Simulation summary

| formula | space group | functional | result | experiment |
|---|---|---|---|---|
| α-domeykite (Cu₃As) | - | r²SCAN | V/N 14 A^3/atom | volume 13.91 Å³/atom (diffraction) |
| CoFeNb | Imma | r²SCAN | unscreened free-carrier plasma energy ħω_p 3.55 eV; energy of the lowest-lying plasmon 19.91 eV; solar-weighted absorptance of an optically thick sample 38 %; visible transmittance T_vis at a film thickness of 10 nm 15 %; spectral width of the indefinite-permittivity range 0.00 eV; average imaginary part of the interband relative permittivity (800–2500 nm) 51 | - |
| Hf₂Se₃ | Cc | r²SCAN | density of states at the Fermi energy 0.44 per eV per atom | - |
| In₃ZnPd₂La₃ | P6̄2m | r²SCAN | color coordinate L* 80; a* (CIELAB colour) -1; color parameter b* 6; metric chroma C*_ab 6 | - |